Ir2 Ni1 Si4 Ta1 [Pm, no. 6] by PET-OMat-S (machine-learned potential) (remark: without LO-TO splitting) -> ω_max(Γ) 430 cm⁻¹
Sc5CoSb3 [P63/mcm] by MACE-MPA-0 (machine-learned potential) (remark: without LO-TO splitting) -> ω_max(Γ) 216 cm⁻¹
AlGa3O6 [R3], +3% biaxial strain in the (0001) plane by GGA-PBE (remark: without LO-TO splitting) -> ω_max(Γ) 623 cm⁻¹
hcp Ru [P63/mmc], -1.6% biaxial strain in the (10-10) plane by PET-OMat-S (machine-learned potential) (remark: without LO-TO splitting) -> ω_max(Γ) 273 cm⁻¹
Au2 Li1 Na1 Te2 [P-3m1, no. 164] by PET-OMat-S (machine-learned potential) (remark: without LO-TO splitting) -> ω_max(Γ) 169 cm⁻¹
As2 Ga6 P1 Sb3 [P31m, no. 157], lattice fixed to that of Al6As2PSb3 by SevenNet-l3i5 (machine-learned potential) (remark: without LO-TO splitting) -> ω_max(Γ) 313 cm⁻¹
vacancy-ordered double perovskite Rb2HfCl6 [Fm-3m] by GGA-PBE (remark: without LO-TO splitting) -> ω_max(Γ) 318 cm⁻¹
Al4 N5 Y1 [I4/mmm, no. 139] by GGA-PBEsol (remark: without LO-TO splitting) -> ω_max(Γ) 831 cm⁻¹
Al3 Ga1 O8 Zn2 [R-3m, no. 166], lattice fixed to that of Zn2InAl3O8 by GGA-PBEsol (remark: without LO-TO splitting) -> ω_max(Γ) 681 cm⁻¹
Ga1 Sb1 Se1 Te2 [Imm2, no. 44] by PET-MAD-S 1.6 (machine-learned potential) (remark: without LO-TO splitting) -> ω_max(Γ) 151 cm⁻¹
As1 Ba2 Li2 P1 [Pmm2, no. 25] by PET-MAD-S 1.6 (machine-learned potential) (remark: without LO-TO splitting) -> ω_max(Γ) 362 cm⁻¹
HfSiSe [P4/nmm], +1% biaxial strain in the (001) plane by r²SCAN (remark: without LO-TO splitting) -> ω_max(Γ) 339 cm⁻¹
Ge1 O4 Ti1 [Cmmm, no. 65] by GGA-PBE (remark: without LO-TO splitting) -> ω_max(Γ) 772 cm⁻¹
Ga1 In1 P2 [R3m, no. 160], lattice fixed to that of InGaAs2 by PET-OMAD-S (machine-learned potential) (remark: without LO-TO splitting) -> ω_max(Γ) 294 cm⁻¹; vs experimental value: unstrained Ga1 In1 P2 (alloy, F-43m): highest zone-centre phonon 372 cm⁻¹ (infrared transmission)
Eu1 N2 Sn1 [P3m1, no. 156] by MACE-MPA-0 (machine-learned potential) (remark: without LO-TO splitting) -> ω_max(Γ) 521 cm⁻¹
alpha-NiS [P6_3/mmc, no. 194], uniaxial strain ε = +1% along [1-100] by GGA-PBEsol (remark: without LO-TO splitting) -> ω_max(Γ) 290 cm⁻¹; vs experimental value: unstrained NiS (R3m): highest zone-centre phonon 370 cm⁻¹ (Raman)
Y2CH2 [I-4m2, no. 119] by GGA-PBEsol (remark: without LO-TO splitting) -> ω_max(Γ) 1525 cm⁻¹
Al2PAs [P-4m2] by r²SCAN (remark: without LO-TO splitting) -> ω_max(Γ) 417 cm⁻¹
CsCl-type MnNi by CHGNet 0.3.0 (machine-learned potential) (remark: without LO-TO splitting) -> ω_max(Γ) 130 cm⁻¹
Al2 Ni1 Ru1 [P4/mmm, no. 123], (001) biaxial strain, ε∥ = -3%, ε⊥ = 0 by PET-OMat-S (machine-learned potential) (remark: without LO-TO splitting) -> ω_max(Γ) 395 cm⁻¹
ScInAlN3 [I4mm] by PET-OMAD-S (machine-learned potential) (remark: without LO-TO splitting) -> ω_max(Γ) 695 cm⁻¹
CuFeZr2O6 [R3] by GGA-PBE (remark: without LO-TO splitting) -> ω_max(Γ) 611 cm⁻¹
Be1 Mg1 O2 [P3m1, no. 156] by SevenNet-0 (machine-learned potential) (remark: without LO-TO splitting) -> ω_max(Γ) 827 cm⁻¹
Cu3 Ir1 [Pmm2, no. 25] by GGA-PBEsol (remark: without LO-TO splitting) -> ω_max(Γ) 260 cm⁻¹
Pd2 Si1 [Fm-3m, no. 225], ε_biax = +1% in the (001) plane by PET-OMat-S (machine-learned potential) (remark: without LO-TO splitting) -> ω_max(Γ) 303 cm⁻¹
Pt2 S1 Se1 Te2 [Pm, no. 6] by optB88-vdW (remark: without LO-TO splitting) -> ω_max(Γ) 259 cm⁻¹
Mo1 O6 Re1 [P4mm, no. 99] by GGA-PBEsol (remark: without LO-TO splitting) -> ω_max(Γ) 947 cm⁻¹
2H-Ge, [1-100], [0001] shear strain component = +1.5% by r²SCAN (remark: without LO-TO splitting) -> ω_max(Γ) 299 cm⁻¹; vs experimental value: unstrained Ge (4-layer polytype, P63/mmc): highest zone-centre phonon 299 cm⁻¹ (powder, Raman)
As1 B3 Sb2 [I-4m2, no. 119] by GGA-PBE (remark: without LO-TO splitting) -> ω_max(Γ) 639 cm⁻¹
Ga3LuO6 [Cm] by SevenNet-0 (machine-learned potential) (remark: without LO-TO splitting) -> ω_max(Γ) 749 cm⁻¹
Co6 Mo1 W1 [P-6m2, no. 187] by EAM (force field) (remark: without LO-TO splitting) -> ω_max(Γ) 294 cm⁻¹
Ag2 Co1 Cu1 [Pmm2, no. 25] by PET-OMat-S (machine-learned potential) (remark: without LO-TO splitting) -> ω_max(Γ) 203 cm⁻¹